Ni (nickel) (space group No. 225), ferromagnetically ordered
functional: RPBE
density of states within about 0.4 eV of the Fermi level: 1.570 states/eV per atom
spin polarisation near the Fermi level: -70.16 %
largest spin moment on one atom: 0.652 μB
Drude plasma energy (mean over directions): 6.871 eV
resistivity times mean free path, ρλ (mean over directions): 4.322 10⁻¹⁶ Ω m²
experiment: Ni (Fm-3m): plasma energy 4.9 eV, product of resistivity and mean free path 18.3 10⁻¹⁶ Ω m² (film, 295 K, by Fuchs' model, Fuchs-Sondheimer fit of resistivity against thickness); Ni (fcc, Fm-3m): ordered moment 0.6 μB (for Ni, 0 K, neutron diffraction)

W2MoN3 (space group No. 44), Imm2 configuration, 42% heteroatomic pairs
functional: r2SCAN meta-GGA
density of states within about 0.4 eV of the Fermi level: 0.518 states/eV per atom
energy relative to the Imm2 order with 50% unlike pairs: 0.584 meV/atom

AuCu2Sn3 (space group No. 8), +0.75% biaxial strain parallel to (001)
functional: r2SCAN meta-GGA
density of states within about 0.4 eV of the Fermi level: 0.347 states/eV per atom
energy relative to the unstrained cell: 0.848 meV/atom
mean in-plane stress, positive in tension: 0.949 GPa

TaNb5As6 (space group No. 187)
functional: LAK
density of states within about 0.4 eV of the Fermi level: 0.217 states/eV per atom

ordered MoTaS3.5Se0.5 (space group No. 156), with the lattice vectors of Mo2V2S7Se
functional: DFT (PBE)
remark: doubtful
density of states within about 0.4 eV of the Fermi level: 0.346 states/eV per atom

ZnFe2S4 (space group No. 227)
functional: revPBE
remark: doubtful
density of states within about 0.4 eV of the Fermi level: 0.741 states/eV per atom
spin polarisation near the Fermi level: -84.27 %

TiVO4 (space group No. 14), (001) in-plane biaxial strain of +1.5%, no out-of-plane cell relaxation
functional: DFT-LDA
remark: doubtful
density of states within about 0.4 eV of the Fermi level: 0.462 states/eV per atom
spin polarisation near the Fermi level: 62.23 %

VMnAlC (space group P-3m1), P3m1 order with 0% unlike pairs
functional: DFT (PBEsol)
density of states within about 0.4 eV of the Fermi level: 0.560 states/eV per atom
spin polarisation near the Fermi level: -9.07 %
largest spin moment on one atom: 2.261 μB

ordered Hf0.5Ti0.5WO4 (space group No. 10)
functional: DFT (PBEsol)
density of states within about 0.4 eV of the Fermi level: 0.516 states/eV per atom
spin polarisation near the Fermi level: 4.52 %
largest spin moment on one atom: 0.200 μB

ordered Hf0.25Ti0.75Si2 (space group No. 21), -2.4% biaxial strain parallel to (001)
functional: DFT (PBE)
density of states within about 0.4 eV of the Fermi level: 0.339 states/eV per atom
mean in-plane stress, positive in tension: -11.32 GPa

CrFePtNi (space group Pmm2), +1.5% biaxial strain in the (100) plane
functional: DFT (PBEsol)
density of states within about 0.4 eV of the Fermi level: 0.982 states/eV per atom
largest spin moment on one atom: 2.530 μB
energy relative to the unstrained cell: 7.886 meV/atom
mean in-plane stress, positive in tension: 6.757 GPa

Mg2LaPd9 (space group R-3m)
functional: DFT (PBE)
density of states within about 0.4 eV of the Fermi level: 0.643 states/eV per atom

FeNbAs2Cl2 (space group No. 187), ferromagnetically ordered
functional: DFT (PBE)
density of states within about 0.4 eV of the Fermi level: 0.539 states/eV per atom
spin polarisation near the Fermi level: 8.44 %
largest spin moment on one atom: 0.309 μB

TaNb2MoCo8 (space group R3m), +2% biaxial strain in the (0001) plane
functional: RPBE
density of states within about 0.4 eV of the Fermi level: 1.502 states/eV per atom
spin polarisation near the Fermi level: -10.37 %
largest spin moment on one atom: 0.742 μB

Mg5Al (space group No. 10)
functional: DFT (PBE)
density of states within about 0.4 eV of the Fermi level: 0.390 states/eV per atom

Ba3Au2 (space group No. 148)
functional: r2SCAN meta-GGA
density of states within about 0.4 eV of the Fermi level: 0.849 states/eV per atom

HfNb2N3 (space group No. 123), under 6 GPa pressure
functional: r2SCAN meta-GGA
density of states within about 0.4 eV of the Fermi level: 0.424 states/eV per atom

E-phase TiNiSi
functional: DFT (PBE)
density of states within about 0.4 eV of the Fermi level: 0.526 states/eV per atom

Cr3Hf2ZrN6 (space group No. 38), under 8 GPa pressure
functional: WC
density of states within about 0.4 eV of the Fermi level: 0.306 states/eV per atom
spin polarisation near the Fermi level: 2.27 %
largest spin moment on one atom: 2.585 μB

HfFe6Ge6 (space group P6/mmm)
functional: DFT (PBEsol)
density of states within about 0.4 eV of the Fermi level: 0.891 states/eV per atom
spin polarisation near the Fermi level: -24.32 %
largest spin moment on one atom: 1.843 μB
experiment: ordered moment 1.9 μB (for Fe, powder neutron diffraction at low temperature)

δ3-molybdenum mononitride, uniaxial strain ∥ [0001]: -0.5%
functional: DFT (PBE)
density of states within about 0.4 eV of the Fermi level: 0.402 states/eV per atom
energy relative to the unstrained cell: 0.553 meV/atom
uniaxial stress, positive in tension: -2.965 GPa

ordered Hf0.5Zr0.5ReSi (space group No. 189)
functional: r2SCAN meta-GGA
density of states within about 0.4 eV of the Fermi level: 0.237 states/eV per atom

WNb3STe7 (space group No. 6)
functional: r2SCAN meta-GGA
density of states within about 0.4 eV of the Fermi level: 0.532 states/eV per atom

TaCrN2 (space group No. 156), ferromagnetically ordered
functional: WC
density of states within about 0.4 eV of the Fermi level: 0.502 states/eV per atom
spin polarisation near the Fermi level: -3.61 %
largest spin moment on one atom: 1.709 μB